DFT (LDA) gives a freestanding sheet of Bi2Se2Te (+1.6% biaxial strain in its plane) a theoretical band gap of 0.96 eV.
GW (G0W0 from PBE) gives epsilon-InSe (space group P-6m2) (-1.6% biaxial strain in the (0001) plane) a theoretical band gap of 1.18 eV. Measurements on unstrained InSe (P-6m2) find a band gap of 1.31 eV (4 K, near-band-edge photoluminescence peak).